HSE06 gives a sheet of r-BN (R3m) (3 layers) a calculated bandgap of 5.5 eV. Measurements on BN (R3m) find an optical gap of 6.15 eV (film, 1 layer, 4 K, deep-UV reflectance contrast).
r2SCAN gives a (101̄0)-oriented surface of AlN (aluminium nitride) (10.8 Å film) a surface energy γ of 2.4 J/m2.
PBEsol gives a Si-for-Ga substitution (SiGa) in GaAs (gallium(III) arsenide) (1 in 16) an a-axis lattice constant of 5.669 Å, an average distance from the dopant site to its 4 nearest neighbors of 2.407 Å and a relative change in volume per atom of 0.373 %.
r2SCAN predicts that a Hf-for-Pt substitution (HfPt) in a sheet of PtSe₂ (platinum(IV) selenide) (1 in 12) has a substitutional energy of -2.7 eV.
PBEsol predicts that Zn₅S₃SeTe (No. 44) has an a-axis lattice constant of 3.943 Å, a lattice parameter b of 3.943 Å, a cell parameter along the c axis of 27.60 Å, a crystallographic density Dx of 4.873 g cm⁻³, a mean distance to the closest neighbouring atom of 2.386 Å and a minimum nearest-neighbour distance of 2.346 Å.
PBEsol predicts that a (001)-oriented surface of MgZnO₂ (magnesium zinc oxide) (No. 141) (6.4 Å film) has a mean distance to the closest neighbouring atom of 2.104 Å, a slab thickness d between the centres of the outermost atoms of 4.355 Å and a minimum nearest-neighbour distance of 2.076 Å.
PBEsol gives a neutral O vacancy defect (VO) (site 2 of 3) in SiO₂ (silicon dioxide) (No. 46) (36-atom cell, O-rich) a formation energy of 5.5 eV.
PBE gives a (112̄0)-oriented surface of Cd₂SSe (No. 160) (8.4 Å film) an ionization energy of 5.9 eV.
PBEsol gives InAlO3 (Cm) an electron band mass of 0.26 m0.
PBE gives a (110)-oriented surface of Heusler Ni₂MnSn (4.2 Å film) a magnetization M of 1.1 μB per atom.
PBEsol gives a neutral Hf vacancy defect (VHf) in HfZrO₄ (hafnium zirconate) (No. 4) (24-atom cell, from the pure elements) a formation energy of 17.0 eV.
PBE predicts that the (11-20) surface of Ga3Al2As2Sb3 (R3m) (8.5 Å film) has a surface energy γ of 0.5 J/m2.
PBEsol gives a (010)-oriented surface of TiV₃O₈ (titanium vanadium oxide) (No. 71) (9.7 Å film) a DOS within ~0.2 eV of EF of 0.294 states/eV per atom, a spin polarisation near the Fermi level of 97.56 % and a largest atomic spin magnetic moment of 1.640 Bohr magnetons.
PET-OMat-S (machine-learned potential) predicts that a Mg-for-Co substitution (MgCo) in a sheet of NbCoTe₂ (niobium cobalt telluride) (1 in 8) has a substitutional energy of 0.1 eV.
HSE06 predicts that the (11-20) surface of GaAl2Sb3 (P3m1) (8.7 Å film) has an ionization energy of 5.2 eV.
rev-vdW-DF2 gives a (001)-oriented surface of TiN (titanium mononitride) (19.1 Å film) a DOS within ~0.2 eV of EF of 0.413 states/eV per atom.